Computed values

[MACE-MPA-0 (machine-learned potential)] orthorhombic Ta2CSi in Pmn2_1: volume = 14.1 Å^3/atom
[r2SCAN] C49 HfSi2 in Cmcm, at 4 GPa: volume = 15.7 Å^3/atom [measured: HfSi2 (Cmcm) at ambient pressure: volume = 16.23 Å³/atom (diffraction)]